HSE06 gives Sr2SnGeO6 in I4/m a theoretical smallest direct band-gap energy E$_g$,dir of 3.06 eV, a mass density of 6.38 g/cc and an energy relative to competing phases of 66 meV per atom. r²SCAN predicts that CrP in P-6m2 has a V/N of 12.1 Å3/atom. As measured, CrP (Pnma) has a volume of 12.47 Å³/atom (diffraction). r²SCAN+rVV10 gives Cs3AsTe3 in R3m a bulk modulus B$_0$ of 14 GPa. r²SCAN predicts that ORuY$_3$ in Pnma has a mass density of 6.30 g/cc, an energy relative to competing phases of 19 meV per atom, a cohesive energy of the solid of 5.79 eV/atom and a Fermi-level density of states of 0.42 per eV per atom. r²SCAN+U predicts that Cu4WO5 in I-4 has a magnetization M of 0.00 μB/atom. r²SCAN+rVV10 predicts that F$_7$OP in C2/m has a bulk modulus B$_0$ of 10 GPa. r²SCAN+D4 predicts that the (10-17) surface of HfZr in R-3m has a surface energy per unit area of 1.80 J/m2. r²SCAN gives Ag$_9$Si$_2$Zn$_2$ in I$\bar{4}$3m a mean linear thermal expansion coefficient at 300 K within the full quasi-harmonic approximation (r2SCAN) of 27.5 ppm/K, a fraction of the positive contribution to thermal expansion canceled by modes with negative Grüneisen parameters at 300 K (r2SCAN) of 0.00 % and an absolute difference between the r2SCAN mean linear thermal expansion coefficient at 300 K and 21 × 10⁻⁶/K of 1.5 ppm/K. r²SCAN gives BaISi in I4$_1$/a a mass density of 4.04 g/cc and a cohesive energy of the solid of 3.88 eV/atom. a learned potential, on a structure that the potential relaxed and DFT didn't gives CReV$_2$ in R$\bar{3}$m a volume of the MLFF-optimized structure without DFT optimization of 11.60 Å3/atom, a ΔE$_f$ with both energy and relaxation from an ML potential instead of DFT of -0.354 eV/atom and a machine-learned force field energy above the hull of competing phases (MLFF-optimised geometry, not optimised by DFT) of 116 meV per atom. derived from AMSET without the carriers' screening of phonons (r²SCAN's bands fitted to HSE06's, with spin-orbit coupling), and from the phonons' Boltzmann equation (r²SCAN+rVV10) predicts that NaInSb2 in P-421m (temperature: 600, bands: hse06, carriers: holes, doping: 19) has a peak p-type ZT at 600 K with the lattice thermal conductivity scaled from 300 K of 1.15. phonons alone in r²SCAN, at 300 K gives BeSiY in P$\bar{6}$m2 (spin-orbit: if heavy) a resistivity due to electron-phonon scattering at 300 K of 16.08 μΩ·cm and an electron MFP at 300 K (r²SCAN, incl. SOC correction if any) of 9.6 nm.